First-principles data

- mercurous bromide (HgBr) in I4/mmm: r²SCAN+D3(BJ) volume 30.4 Å³/atom; vs experiment: volume = 30.00 Å³/atom (diffraction)